DFT results

We ran DFT (LDA) on marcasite ferrous disulfide (Pnnm) (-0.8% [001] uniaxial strain) and found that its strain energy is 0.823 meV per atom and its uniaxial tensile stress (negative in compression) is -2.421 GPa. We ran PET-MAD-S 1.6 (machine-learned potential) on trigonal Au3InBi4 (P-3m1) and found that its Voigt–Reuss–Hill shear modulus is 15.55 GPa, its aggregate Young's modulus Y (VRH) is 43.11 GPa, its stiffness matrix element C11 is 83.68 GPa, its stiffness matrix element C12 is 59.12 GPa, its stiffness matrix element C13 is 51.20 GPa and its stiffness matrix element C33 is 78.23 GPa. We ran DFT (LDA) on tetragonal Ni3O4 (I4_1/amd) (fixed Mn3O4 cell) (remark: doubtful: it relaxed to a cell whose proportions differ from the given one's by over 8%) and found that its magnetic moment per atom is 0.01 μB/atom. We ran DFT-PBE on rock-salt scandium(III) nitride ((001) biaxial strain, ε∥ = -2.25%, ε⊥ = 0) and found that its average nearest-neighbor distance is 2.202 Å, its minimum first-shell coordination distance d_min of N is 2.202 Å and its maximum first-shell bond length around nitrogen is 2.253 Å. We ran LAK on trigonal MnWSb2 (P-3m1) (fixed VWSb2 cell) and found that its density of states at the Fermi level is 0.323 states/eV per atom and its maximum site-projected spin moment is 3.809 Bohr magnetons. When tetragonal Li2PtH4 (I4/mmm) is calculated with DFT-HSE06, the calculated minimum direct band gap is 3.242 eV. We ran PBE+D3(BJ) on monoclinic NbPtTe4 (P2/m) (fixed VPtTe4 cell) and found that its density of states within about 0.2 eV of the Fermi energy is 0.644 states/eV per atom. We ran DFT-PBEsol on rhombohedral Sb10Te3 (R-3m) (biaxially strained by +3% in the (0001) plane) and found that its lattice parameter a is 4.445 Å, its c is 71.30 Å, its ρ is 6.534 g/cm3, its average nearest-neighbor distance is 3.004 Å, its minimum first-shell coordination distance d_min of Te is 3.041 Å and its maximum first-shell bond length around tellurium is 3.398 Å. In the lab, unstrained Sb10Te3 (R-3m) shows a = 4.289, c = 75.51 Å (293 K, diffraction). When LaLuTa2O8 (P2) (on the lattice of YLuTa2O8) is calculated with DFT-r2SCAN (remark: doubtful), the hole effective mass (harmonic mean over directions) is 2.067 m₀. When hexagonal Co3Si (P6_3/mmc) (spin-unpolarized) is calculated with DFT-PBEsol, the density of states within about 0.2 eV of the Fermi energy is 1.073 states/eV per atom and the E − E(FM start) is -17.68 meV per Co atom. We ran PBE+D3 on wurtzite CdS (P63mc) (remark: doubtful) and found that its mean electronic dielectric constant ε∞ is 6.177 and its long-wavelength index of refraction (isotropic average) is 2.485. In the lab, CdS (P63mc) shows an electronic permittivity of 5.2 and a refractive index of 2.506 (wurtzite, at 589 nm, 293 K). We ran DFT-PBE on orthorhombic ScTaSiGe (Pmc2_1) and found that its density of states within about 0.2 eV of the Fermi energy is 0.237 states/eV per atom. When a 2D sheet of GeSSe (in-plane strain: -1.5%, biaxial) is calculated with DFT (LDA) (remark: doubtful: the k-mesh, or the interpolation on it, may be too coarse), the work function φ is 5.78 eV. When orthorhombic BaCr2Al2O7 (Cmcm) is calculated with PBE+U, the maximum site-projected spin moment is 2.960 Bohr magnetons. We ran PET-OMat-S (machine-learned potential) on Ru2Si (P63/mmc) and found that its V/N is 13.4 Å^3/atom. When trigonal NaLi2H3 (P-3m1) is calculated with DFT-PBEsol, the lowest ω_opt(Γ) (< 0 if imaginary) is 160.9 cm-1 and the mean electronic dielectric constant ε∞ is 3.918.